With HSE06@PBE, we obtain for In3GaO6 (space group R3) a computed band gap of 2.6 eV.
With PET-OMAD-S+D3(BJ) (machine-learned potential), we obtain for CdZn3Se3Te (space group Pmm2) (+5.4% shear strain between [010] and [100]) a strain-induced change in total energy of 3.027 meV per atom and a shear stress of 0.733 GPa.
Calculations on WMo3Se8 (space group P-6m2) (+1% uniaxial strain along [1-100], other dimensions held) with PET-MAD-S 1.6+D3(BJ) (machine-learned potential) yield a strain-induced change in total energy of 1.081 meV per atom and a σ_uniaxial (tensile > 0) of 1.639 GPa.
With PBEsol, we obtain for B5AlN6 (space group P3m1) a crystallographic density D_x of 3.461 g/cm³, a ⟨d_NN⟩ of 1.575 angstrom, an a of 2.637 angstrom, a unit cell dimension c of 13.15 angstrom and an average nearest-neighbor distance at the 4-coordinate B site of 1.598 angstrom.
Calculations on HfZrTi2S8 (space group P422) with MACE-MPA-0 (machine-learned potential) (remark: without LO-TO splitting) yield a top zone-centre optical mode of 332 cm^-1.
Calculations on vaterite calcium carbonate (Ama2 model) (at 2.5 GPa) with LDA yield a computed band gap of 4.0 eV.
With LDA, we obtain for thorium diantimonide (space group P4/nmm) (+0.75% biaxial strain in the (110) plane) a D(E) averaged from about 0.2 eV below to about 0.2 eV above E_F of 0.393 states/eV per atom.
With SevenNet-0 (machine-learned potential), we obtain for Cu2PdH2 (space group I4/mmm) a C44 of 35.70 GPa, a Poisson's ratio ν_H in the Hill approximation of 0.406, a speed of sound (longitudinal, polycrystalline) of 4.411 km/s, a polycrystalline shear wave velocity of 1.752 km/s and a θ_D^el of 281.1 K.
Calculations on anti-CdCl2-type caesium oxide (space group R-3m) (-1.2% biaxial strain in the (0001) plane) with r2SCAN (remark: without LO-TO splitting) yield a top zone-centre optical mode of 292 cm^-1.
Calculations on TiTaSi4 (space group Amm2) (-0.75% biaxial strain in the (001) plane) with MACE-MPA-0 (machine-learned potential) yield an atomic volume of 14 A^3/atom.
Calculations on TiVMn2B2 (space group Fmm2) (+1.5% shear strain between [010] and [100]) with PBEsol yield a magnetization M of 0.1 Bohr magnetons per atom.
Experiment gives HfO2 (P21/c) a smallest direct gap of 5.61 eV (monoclinic, powder, 300 K, diffuse reflectance). Calculations on monoclinic hafnia with GLLB-SC yield a computed direct band gap of 7.000 eV.
With HSE06, we obtain for Sr2GaSbO6 (space group P4/mmm) (on the lattice of Ba2GaSbO6) a computed direct band gap of 1.935 eV.
Calculations on Zn6GaAl3O12 (space group Cm) (+2% biaxial strain in the (001) plane) with r2SCAN yield a reciprocal of the direction-averaged inverse hole effective mass of 1.375 m₀, a strain-induced change in total energy of 6.225 meV per atom and an avg. in-plane stress (+ = tension) of 4.813 GPa.
Calculations on a nanosheet of CaSnSe2Te with WC yield a D(E) averaged from about 0.2 eV below to about 0.2 eV above E_F of 0.829 states/eV per atom.
Calculations on TaNb2N3 (space group P-6m2) (+2% uniaxial strain along [11-20]) with LDA yield a D(E) averaged from about 0.2 eV below to about 0.2 eV above E_F of 0.092 states/eV per atom.